{"formula": "epsilon-Ti2N", "sg": "P42/mnm", "case": "-2% biaxial strain in the (110) plane", "xc": "r2SCAN-L", "volume [Å³/atom]": 12.0, "experiment": "unstrained Ti2N (P42/mnm): volume = 12.37 Å³/atom (diffraction)"}
{"formula": "Ga7NAs6", "sg": "R3, rhombohedral", "xc": "r2SCAN meta-GGA", "volume [Å³/atom]": 20.7}